How well do first-principles methods describe C3H9Cl3N2Si (P21/c)?

### Volume
| source | value | notes |
|---|---|---|
| r2SCAN+rVV10 | 11.82 Å³/atom | calculated |
| measured | 12.25 Å³/atom | diffraction |